HSE06+BSE predicts that c-boron nitride (+2.4% strain applied along the [001] axis) has a refractive index at 589 nm with excitons of 2.255. Measurements on unstrained BN (zincblende, F-43m) find a refractive index of 2.1.
HSE12 gives Hf2MnRu in Fm-3m (with the lattice vectors of Ta2MnRu) a theoretical band gap of 0.0 eV.
HSE06 hybrid DFT gives Ti3AgGa2 in P4/mmm a theoretical band gap of 0.0 eV.
r²SCAN+D3(BJ)-ATM predicts that CaAu3Al2 in P6/mmm (remark: doubtful) has a density of states within about 0.4 eV of the Fermi level of 0.385 states/eV per atom.
N12-SX predicts that CaAlAsO in P6_3mc has a theoretical band gap of 2.9 eV.
PET-OMat-S (machine-learned potential) predicts that Ti3Co2Cu in P4/mmm has a bulk modulus of 142 GPa.
HSE06 hybrid DFT gives MnCo2Al in Fm-3m (remark: doubtful) a volume of 13 Å³ per atom.
r2SCAN meta-GGA predicts that InAl2N3 in P-3m1 (-0.8% strain applied along the [11-20] axis) has an energy relative to the unstrained cell of 0.842 meV/atom and a uniaxial stress, positive in tension of -3.289 GPa.
r2SCAN meta-GGA predicts that NiCuAl in Imma has a density of states within about 0.2 eV of the Fermi level of 0.477 states/eV per atom.
r²SCAN+D3(BJ) predicts that K4H2ClBr in P2/m (under an applied pressure of 6 GPa) (remark: without LO-TO splitting) has a highest zone-center phonon frequency of 871 cm⁻¹.
SCAN+rVV10 predicts that NaRbK2OI2 in I4mm has a volume of 33 Å³ per atom.
r2SCAN meta-GGA gives Ga2AlAs3 in P-3m1 a volume of 19 Å³ per atom.
BLYP predicts that Cu2NiSn in P4/mmm has a volume of 15 Å³ per atom. In the lab, Cu2NiSn (Fm-3m) shows a volume of 13.26 Å³/atom (diffraction).
DFT (PBEsol) predicts that Mg2Zn3S2Se3 in R3m has a mean electron effective mass of 0.15 electron masses.
r2SCAN meta-GGA gives CoNiZn2 in I4/mmm a lattice constant a of 4.014 Å, a lattice constant c of 5.676 Å, a density of 9.017 g/cm³, a mean distance to the nearest neighbour of 2.458 Å and a mean distance from Co to its 8 nearest neighbours of 2.458 Å.
r²SCAN+SOC predicts that Nb4TaTi3Si4 in C2/m has a density of states within about 0.4 eV of the Fermi level of 0.566 states/eV per atom.